First-principles data

We ran DFT (r2SCAN) on Ra$_{3}$Hf$_{8}$N$_{12}$ (P$\bar{3}$m1) and found that its shear modulus is 98 GPa and its Young's modulus is 242 GPa.
When K$_{4}$Zr$_{3}$Se$_{6}$ (R$\bar{3}$m) is calculated with r2SCAN+rVV10, the calculated band gap is 0.0 eV.
When BiFeCl$_{4}$ (C2/m) is calculated with DFT (r2SCAN), the net magnetic moment is 0.0 μB/atom.
When GdAg18Rh5F36 (P-1) is calculated with DFT (r2SCAN), the bulk modulus is 53 GPa.
When CaAl$_{2}$As$_{2}$ (R$\bar{3}$m) is calculated with r2SCAN+rVV10, the volume is 23 Å³/atom.
We ran r2SCAN+U on CaFe$_{15}$ScGe$_{7}$O$_{32}$ (P1) (remark: the magnetic order is undecided) and found that its largest atomic moment is 3.88 μB, its magnetisation is 0.06 T and its lead of parallel spins over the best other order is -10.4 meV per magnetic atom.
When a NaSr$_{5}$Mn$_{6}$O$_{18}$(10$\bar{1}$0) slab (P6$_{3}$/mcm) is calculated with DFT (r2SCAN), the surface energy is 0.9 J/m2.
We ran hybrid DFT (HSE06) on BiGe$_{7}$O$_{15}$F (P1) and found that its calculated band gap is 4.8 eV.
We ran DFT (r2SCAN) on the (211) surface of CaCuAl (Imma) and found that its work function is 3.1 eV.
We ran a hybrid's calculation of manganese's light (HSE06 ΔSCF on r2SCAN+U's structure, scaled to measurement) on MgBeF4 (I41/a) and found that its energy of Mn²⁺'s emission is 2.4 eV.
When a Rh$_{11}$PdIn$_{20}$Ga$_{4}$Te$_{4}$(311) slab (Amm2) is calculated with DFT (r2SCAN), the surface energy is 0.9 J/m2.
We ran DFT (r2SCAN) on TaIr$_{4}$Ge (C222) and found that its volume is 15 Å³/atom.
When hydrogen in an interstitial position (H$_\text{i}$) in GaB$_{4}$As$_{5}$ (I$\bar{4}$m2) is calculated with r2SCAN+rVV10, against HSE06's band edges, the defect's deepest level, from the nearer band edge is 0.08 eV, the defect's donor level, below the conduction-band bottom is 1.00 eV and the defect's acceptor level, above the valence-band top is 0.08 eV.
We ran hybrid DFT (HSE06) on In$_{3}$RhO$_{6}$ (Ia$\bar{3}$) and found that its calculated band gap is 2.3 eV.
We ran DFT (r2SCAN) on CoAlGeO5 (P-1) and found that its formation energy is -2.1 eV/atom.
When TlSmMo$_{2}$O$_{8}$ (Pbcn) is calculated with G0W0 from r2SCAN (remark: 4f levels left out), the calculated band gap by G0W0 is 5.26 eV.
We ran DFT (r2SCAN) on RbZr4N5 (R-3m) and found that its net magnetic moment is 0.0 μB/atom.
We ran DFT (r2SCAN) on ZrGeO4 (I41/amd) and found that its net magnetic moment is 0.0 μB/atom.
We ran DFT (r2SCAN) on La2Ru (P42/mnm) and found that its net magnetic moment is 0.0 μB/atom.
When FeGaAlSe$_{4}$ (P3m1) is calculated with hybrid DFT (HSE06), the calculated least direct gap is 1.67 eV and the calculated band gap with spin-orbit coupling is 1.43 eV.
We ran hybrid DFT (HSE06) on Cd$_{3}$Ga$_{2}$S$_{6}$ (Fdd2) and found that its calculated least direct gap is 2.57 eV.
We ran hybrid DFT (HSE06) on SrCa2GeI2 (F222) and found that its calculated least direct gap is 1.14 eV.
We ran DFT (r2SCAN) on PtInSn (F$\bar{4}$3m) and found that its shear modulus is 34 GPa and its Young's modulus is 92 GPa.
We ran DFT (r2SCAN) on GdBO$_{3}$ (Pnma) (remark: the magnetic order is undecided) and found that its net magnetic moment is 0.0 μB/atom. Experiment gives GdBO3 (C2/c) a saturation moment per atom of 1.32 μB (powder, 2 K, magnetisation saturated in 9 T).
When AsSBr (P2$_{1}$/c) is calculated with HSE06+D3, the calculated band gap is 2.8 eV. Measurements on AsSBr (phase not stated) find a band gap of 2.5 eV (thermal gap from conductivity, conductivity versus temperature).
When YInS$_{2}$ (P6$_{3}$/mmc) is calculated with r2SCAN+rVV10, the formation energy is -1.6 eV/atom.
When SrLaAlGeO$_{6}$ (F$\bar{4}$3m) is calculated with hybrid DFT (HSE06), the calculated band gap is 5.2 eV.
When Ba2TaAs3 (Pnma) is calculated with r2SCAN+rVV10, the bulk modulus is 44 GPa.
When TaW2Pd (P42/mmc) is calculated with DFT (r2SCAN), the net magnetic moment is 0.0 μB/atom.
We ran DFT (r2SCAN) on Ru2CoTiB (P4/mbm, No. 127) and found that its net magnetic moment is 0.4 μB/atom.
We ran DFT (r2SCAN) on B2 CoGa (Pm$\bar{3}$m) and found that its spin polarisation of the current, negative for the minority spin is 0.00 %, its lowest plasma frequency of any direction is 4.61 eV, its highest plasma frequency of any direction is 4.61 eV, its resistivity times mean free path is 13.4 10⁻¹⁶ Ω m², its resistivity times mean free path, along the best axis is 13.4 10⁻¹⁶ Ω m² and its resistivity times mean free path, along the worst axis is 13.4 10⁻¹⁶ Ω m².
We ran DFT (r2SCAN) on Na$_{4}$V$_{2}$O$_{7}$ (P2$_{1}$2$_{1}$2$_{1}$) and found that its volume is 14 Å³/atom.